| Compound | Space group | Case | Functional | Remark | Result | experiment |
|---|---|---|---|---|---|---|
| gamma-In$_{2}$S$_{3}$ | P-3m1, No. 164 | on the lattice of Y2S3 | DFT (r2SCAN) | - | average distance from each atom to its closest neighbor 2.708 Å; mean bond length between the In site and its 7 nearest neighbours 2.856 Å | - |
| Zr$_{2}$MoAu | P4/mmm, No. 123 | - | DFT (PBEsol) | - | bulk modulus B$_{0}$ 155 GPa | - |
| Ag2CoSn | P63/mmc | - | mTASK | doubtful | magnetic moment per atom 0.40 Bohr magnetons per atom | - |
| MgSc$_{2}$Rh | P4mm, No. 99 | at 6 GPa | PBEsol+SOC | - | magnetic moment per atom 0.00 Bohr magnetons per atom | - |
| Sr2Ge | Fm-3m | - | DFT (LDA) | - | bulk modulus B$_{0}$ 33 GPa | - |
| rock-salt NaBr | - | +2% uniaxial strain along [110], other dimensions held | DFT (LDA) | - | electron effective mass 0.29 mₑ | - |
| CsKSe | P4/nmm, No. 129 | - | hybrid DFT (HSE06) | - | calculated E$_{g}$ 2.89 eV | - |
| MgGa$_{2}$Se$_{4}$ | I-42m, No. 121 | - | PET-MAD-S 1.6 (machine-learned potential) | - | mean atomic volume 25.3 A^3/atom | - |
| CuAuCdGeS$_{3}$Te | P1, No. 1 | - | hybrid DFT (HSE06) | - | harmonic mean of the directional hole effective masses 0.592 mₑ | - |
| ordered Hg$_{0.125}$Cd$_{0.125}$Zn$_{0.75}$Se | P-42m, No. 111 | - | mBJ | - | calculated E$_{g}$ 2.12 eV | - |
| AuPd$_{2}$Al$_{4}$ | Cmmm, No. 65 | - | DFT (r2SCAN) | - | E$_{f}$ -0.65 eV per atom | - |
| La$_{2}$Pd$_{2}$GeAs | P-6m2, No. 187 | at 2 GPa | DFT (PBEsol) | - | mean atomic volume 21.5 A^3/atom | - |
| ordered Ta$_{0.5}$Nb$_{0.5}$Co$_{3}$ | Fm-3m, No. 225 | +2% biaxial strain in the (110) plane | vdW-DF-cx | - | mean atomic volume 11.9 A^3/atom | - |
| ordered NaBr$_{0.75}$I$_{0.25}$ | I-42m, No. 121 | - | r2SCAN+D3(BJ)-ATM | doubtful | harmonic mean of the directional hole effective masses 2.997 mₑ | - |
| SeP$_{2}$O$_{6}$F$_{2}$ | P-3, No. 147 | - | rVV10 | doubtful | electron effective mass 3.37 mₑ | - |
| Ba$_{6}$Se$_{3}$TeS$_{2}$ | C2/m, No. 12 | - | MS2 | doubtful: it includes the strain energy of another functional's geometry | energy of mixing ΔE$_{mix}$ (reference states: Ba$_{2}$SeTe and Ba$_{2}$SeS, both in space group P4/mmm) 2.071 meV atom⁻¹ | - |
| La$_{3}$Al$_{4}$Ge$_{2}$ | P-62m, No. 189 | - | DFT (PBEsol) | - | E$_{f}$ -0.61 eV per atom | - |
| hexagonal FeGe | P6/mmm | - | PET-OMat-S (machine-learned potential) | without LO-TO splitting | highest optical phonon frequency at Γ 311 cm-1 | FeGe (cubic B20, P213): highest zone-centre phonon 290 cm⁻¹ (single crystal, far-infrared reflectivity) |
| ZrAlN$_{2}$ | I4$_{1}$/amd, No. 141 | - | DFT (PBEsol) | - | lowest zone-center optical phonon frequency (negative if imaginary) 124.4 cm-1; ab-plane electron-phonon resistivity at 300 K 15.58 uOhm cm; phonon-limited resistivity along the c axis at 300 K 42.03 uOhm cm; e-ph coupling constant 0.470; mean free path of electrons at 300 K 7.392 nm | - |
| ordered InAs$_{0.8}$Sb$_{0.2}$ | R3m, No. 160 | at 2 GPa | DFT (r2SCAN) | - | lattice parameter a 4.335 Å; unit-cell parameter c 53.12 Å; volumetric mass density 5.738 g cm⁻³; average distance from each atom to its closest neighbor 2.631 Å; shortest As–neighbor distance in the first coordination shell 2.607 Å; distance from As to its farthest first-shell neighbor 2.639 Å | - |
| Li$_{4}$RaSb$_{2}$ | R-3m, No. 166 | +1% biaxial strain in the (0001) plane | HSEsol | - | mean atomic volume 25.3 A^3/atom | - |
| ordered Mg$_{0.2}$Cd$_{0.8}$Te | I-4m2, No. 119 | - | MS2 | - | E$_{f}$ -0.51 eV per atom | - |
| CsGeBr3 | Pnma | - | hybrid DFT (HSE06) | - | mean atomic volume 35.6 A^3/atom | - |
| TaRhCo | P63/mmc | -1.5% biaxial strain in the (0001) plane | DFT (PBEsol) | - | lowest zone-center optical phonon frequency (negative if imaginary) 75.04 cm-1 | - |
| Sr2FeCuO6 | R-3 | on the lattice of Sr2FeAuO6 | hybrid DFT (HSE06) | - | magnetic moment per atom 0.50 Bohr magnetons per atom | - |
| AgCuIn$_{2}$S$_{4}$ | I-42m, No. 121 | - | PET-OMat-S (machine-learned potential) | - | mean atomic volume 23.4 A^3/atom | - |
| Ir$_{6}$Cu$_{3}$Mg$_{2}$Zn | Cmm2, No. 35 | - | PET-OMAD-S (machine-learned potential) | - | transverse elastic wave velocity in the polycrystal 2.684 km s⁻¹; Debye temperature from elastic constants 369.2 K | - |
| LiNb3O8 | Cm | - | hybrid DFT (HSE06) | - | calculated E$_{g}$ 3.83 eV | LiNb3O8 (P21/c): band gap 3.76 eV (powder, diffuse reflectance) |
| La2InGa | Fm-3m | - | SevenNet-0 (machine-learned potential) | - | longitudinal sound speed in the polycrystalline material 2.945 km s⁻¹; transverse elastic wave velocity in the polycrystal 0.968 km s⁻¹; Debye temperature from elastic constants 106.7 K | - |
| ZnN$_{6}$ | C2, No. 5 | - | DFT (r2SCAN) | - | static dielectric constant ε$_{0}$ 5.0 | - |
| CdZn4S3Te2 | R3m | - | MVS | - | electron effective mass 0.21 mₑ | - |
| CaAl$_{2}$Te$_{4}$ | I422, No. 97 | on the lattice of SrAl2Te4 | DD-RSH-CAM | - | calculated E$_{g}$ 2.27 eV | - |